Calculated properties

Sc2O3 [R-3c], neutral native O interstitial, 40-atom supercell, O-rich conditions; GGA-PBE (remark: doubtful: it includes the strain energy of another functional's geometry); defect formation energy: 1.6 eV
ordered Ge1.5Si1.5N4 [R3], neutral vacant N site (next to 3 Si), 28-atom supercell, referenced to the pure elements; GGA-PBE (remark: doubtful: it includes the strain energy of another functional's geometry); defect formation energy: 5.1 eV
Mo2CuAl5 [P4/mmm], Hg replacing Al (next to 6 Al, 2 Cu and 4 Mo), x_Hg = 5%; r²SCAN; density of states within about 0.4 eV of the Fermi level: 0.169 states/eV per atom
ordered Cd0.5Hg0.5S(11-20) [R3m], thickness t = 4.2 Å; GGA-PBE; ionization energy: 5.8 eV
HfZr2CN2 [P3m1], P replacing N (next to 3 Hf and 3 Zr), substitution level 1/8; GGA-PBEsol; density of states within about 0.4 eV of the Fermi level: 0.295 states/eV per atom
Ag2Cu3NiSn2 [Amm2]; GGA-PBEsol; lattice constant a: 4.369 Å; lattice constant b: 5.511 Å; lattice constant c: 10.04 Å
Ta2O5 [Cmmm], (010) surface, 19.5 Å film; WC; ionization energy: 5.6 eV
TaNbO5 [Pmc2_1], neutral Ta on the Nb site, 28-atom supercell, referenced to the pure elements; RPBE (remark: doubtful: it includes the strain energy of another functional's geometry); defect formation energy: -0.4 eV
H5As3O10 [P-1]; rev-vdW-DF2; volume: 10 Å³/atom; vs experiment: volume = 10.29 Å³/atom (diffraction)
zinc-blende MgSe [F-43m], (110) surface, 12.6 Å film; GGA-PBEsol; electron affinity: 3.6 eV
matlockite-type BaFCl; r²SCAN; elastic constant C44: 21.24 GPa; Poisson's ratio (Hill average): 0.306; longitudinal speed of sound in a polycrystal: 4.054 km/s; transverse speed of sound in a polycrystal: 2.145 km/s; elastic Debye temperature: 249.5 K; vs experiment: C44 = 20.4 GPa (sound velocities)
bct Sn(001) [I4/mmm], thickness t = 10.5 Å; GGA-PBE (remark: doubtful); density of states within about 0.2 eV of the Fermi level: 0.589 states/eV per atom
Th(110) [Fm-3m], thickness t = 7.0 Å; WC (remark: doubtful); density of states within about 0.2 eV of the Fermi level: 1.639 states/eV per atom
zincite (ZnO), (10-10) surface plane, thickness t = 8.5 Å; PET-OMAD-S (machine-learned potential); surface energy: 1.0 J/m2
ordered Na2Zn0.5Cd0.5S2 [I222]; GGA-PBEsol; mean distance from Cd to its 4 nearest neighbours: 2.533 Å
ordered In0.25Ga0.25Al0.5Sb [Cm]; DFT-LDA; calculated smallest direct gap: 0.261 eV